Simulation summary

formula & space group & system & theory & remark & result & observed \\
\hline
KTaO3 & Pm-3m & +2.4% shear strain between [001] and [110] & HLE16 & - & calculated smallest direct gap 2.686 eV & unstrained KTaO3 (Pm-3m): smallest direct gap = 4.35 eV (single crystal, spectroscopic ellipsometry) \\
zircon-type ZrSiO4 & - & biaxial ε∥ = +2%, (110) plane & mBJ & - & calculated smallest direct gap 5.664 eV & - \\
Al2InNP2 & Imm2 & - & hybrid DFT (HSE06) & - & calculated smallest direct gap 1.732 eV; harmonic average of the effective mass of holes over crystal directions 0.490 m_0 & - \\
4H-GeC & P63mc & - & N12 & - & calculated smallest direct gap 3.352 eV & - \\
Cd3MgO4 & P-43m & -1.5% [110] uniaxial strain & hybrid DFT (HSE06) & - & calculated smallest direct gap 1.806 eV; E_strained − E_unstrained 0.830 meV per atom; σ (uniaxial, tension positive) -1.182 GPa & - \\
PtBaF & R-3m & - & DFT-PBEsol & - & calculated smallest direct gap 1.103 eV & - \\
LiYPdSn & F-43m & - & SCAN & - & calculated smallest direct gap 1.081 eV & - \\
TiRhAs & F-43m & +2% uniaxial strain along [111] & hybrid DFT (HSE06) & - & calculated smallest direct gap 2.391 eV; E_strained − E_unstrained 3.974 meV per atom; σ (uniaxial, tension positive) 4.185 GPa & - \\
zinc-blende beryllia & - & +3% biaxial (001) strain at constant perpendicular cell length & DD-r²SCANH & - & calculated smallest direct gap 10.66 eV & unstrained BeO (wurtzite, P63mc): band gap = 10.6 eV \\
TiSi3C4 & Pmm2 & +1% biaxial (001) strain at constant perpendicular cell length & DFT (r2SCAN) & - & calculated smallest direct gap 1.805 eV & - \\
Ca2NF & R-3m & - & GLLB-SC & - & calculated smallest direct gap 4.566 eV & - \\
CdBeSe2 & I-42d & - & DFT-PBEsol & - & calculated smallest direct gap 1.791 eV & - \\
AlB4N5 & I-4 & biaxial ε∥ = +4.5%, (001) plane & hybrid DFT (HSE06) & - & calculated smallest direct gap 6.658 eV & - \\
Zn2Hg2S3Se & R3m & - & B1WC & - & calculated smallest direct gap 1.099 eV & - \\
SnPbS2 & P63mc & - & MS2 & - & calculated smallest direct gap 1.584 eV & - \\
GeSiC & Imm2 & +3% [100] uniaxial strain & HSE12 & doubtful & calculated smallest direct gap 0.672 eV & - \\
Mg3CdO4 & R-3m & - & MN12-L & - & calculated smallest direct gap 3.094 eV & - \\
Ag2MgGeS4 & I-42m & - & SCAN & - & calculated smallest direct gap 1.186 eV & - \\
TaRb2CsPo4 & I-42m & - & r²SCAN+D3(BJ) & - & calculated smallest direct gap 1.347 eV & - \\
Sn3HfO8 & P-4m2 & - & DD-r²SCANH & - & calculated smallest direct gap 5.478 eV & - \\
AuBa2P & Fm-3m & biaxial ε∥ = -1.5%, (111) plane & hybrid DFT (HSE06) & - & calculated smallest direct gap 1.306 eV & - \\
SnGeCO6 & P312 & - & DFT (r2SCAN) & - & calculated smallest direct gap 1.725 eV & - \\
ZrK2TeO6 & Fm-3m & - & WC & - & calculated smallest direct gap 2.139 eV & - \\
MgBaO2 & P4/nmm & - & DFT-PBEsol & - & calculated smallest direct gap 2.830 eV & - \\